DFT results

When Al1 Ga1 Sb2 (C2/m) (+1% biaxial strain in the (001) plane) is calculated with SCAN, the calculated VBM–CBM gap is 0.00 eV.

We ran SevenNet-l3i5 (machine-learned potential) on Al2 Hf1 Mg1 O6 (Imm2) and found that its cell volume per atom is 9.7 Å³ per atom.

When Ga1 In3 Se4 (Cmmm) (+1.5% uniaxial strain along [001]) is calculated with r2SCAN+rVV10, the density of states within about 0.2 eV of the Fermi energy is 0.362 states/eV per atom.

When LaAgO2 (R-3m) is calculated with PBE (remark: without LO-TO splitting), the highest optical phonon frequency at Γ is 550 cm^-1.

When zinc-blende GaP (F-43m) (+3% shear strain between [110] and [001]) is calculated with PBE+D3(BJ) (remark: doubtful), the m_e* is 0.19 m_0. In experiments on unstrained GaP (F-43m), the electron mass is 0.35 m_e (298 K).

When half-Heusler AuMnSn is calculated with r2SCAN, the net magnetization is 1.40 μB/atom. When it is measured, the saturation moment per atom is 1.267 μB (saturation magnetisation).

When Ca1 Cu5 (P6/mmm) is calculated with PBEsol, the cell volume per atom is 14.6 Å³ per atom.

When Bh CoPt is calculated with PET-OMat-S (machine-learned potential) (remark: without LO-TO splitting), the highest optical phonon frequency at Γ is 236 cm^-1.

We ran SevenNet-l3i5 (machine-learned potential) on Ge1 Ni4 Si1 (P-6m2) and found that its ΔE_f is -0.41 eV atom⁻¹.

We ran PET-OMAD-S (machine-learned potential) on Hf2Zr3O10 (I4/mmm) (-1% biaxial strain in the (001) plane) and found that its strain energy is 4.270 meV per atom and its half-trace of the in-plane stress tensor (compression negative) is -6.486 GPa.

We ran PBEsol on rutile-type RuO₂ and found that its elastic modulus C33 is 579.0 GPa, its elastic modulus C44 is 115.4 GPa and its VRH Poisson's ratio is 0.346.

We ran PET-OMat-S (machine-learned potential) on Ge3 N8 Si3 (C2) (+2% biaxial strain in the (010) plane, other dimensions held) and found that its strain energy is 12.52 meV per atom and its half-trace of the in-plane stress tensor (compression negative) is 9.011 GPa.

When Mn1 O6 Sr2 Ti1 (P4/mmm) (on the lattice of Ca2TiMnO6) is calculated with AM05, the net magnetization is 0.30 μB/atom.

When Al1 As1 Ga2 P2 (P3m1) is calculated with PET-MAD-S 1.6 (machine-learned potential), the bulk modulus B_0 is 74 GPa.

When O1 Pb1 (Pmn2₁) is calculated with rVV10, the cell volume per atom is 19.5 Å³ per atom. Experimentally, O1 Pb1 (P4/nmm) has a volume of 19.83 Å³/atom (295 K, diffraction).

When Ag1 K2 S4 Sb1 (Fddd) is calculated with revPBE, the orientationally averaged effective hole mass (harmonic average) is 1.818 m_0.

When Mo3 Re1 S4 Se4 (P3m1) is calculated with PBE+D3(BJ), the net magnetization is 0.04 μB/atom.

We ran AM05 on Ge1 Lu1 Pd1 (P6₃mc) and found that its ΔE_f is -0.92 eV atom⁻¹.

When N8 Si3 Ti3 (Pm) is calculated with PBEsol, the cell volume per atom is 11.8 Å³ per atom.

When Al1 B2 N3 (P-6m2) is calculated with PET-MAD-S 1.6 (machine-learned potential) (remark: doubtful: it includes the strain energy of another functional's geometry), the ΔE_f is -0.61 eV atom⁻¹.

We ran PBE+D3(BJ) on Hf1 S1 Se1 (P3m1) and found that its G_Hill is 27.36 GPa, its Hill-averaged Young's modulus is 66.23 GPa, its elastic modulus C11 is 131.9 GPa, its elastic modulus C12 is 25.45 GPa and its elastic modulus C13 is 8.74 GPa.

We ran SevenNet-l3i5 (machine-learned potential) on Sr2TiSnO6 (Pmm2) and found that its cell volume per atom is 13.2 Å³ per atom.

We ran MACE-MPA-0 (machine-learned potential) on Cs1 I2 K1 (P-3m1) and found that its elastic modulus C44 is 6.44 GPa, its VRH Poisson's ratio is 0.269, its longitudinal sound speed in the polycrystalline material is 2.238 km s⁻¹, its speed of sound (shear waves, polycrystal) is 1.258 km s⁻¹ and its elastic-constant Debye temperature T_D is 111.0 K.

We ran r2SCAN on Al4 S1 Se3 (P3m1) and found that its m_e* is 0.70 m_0.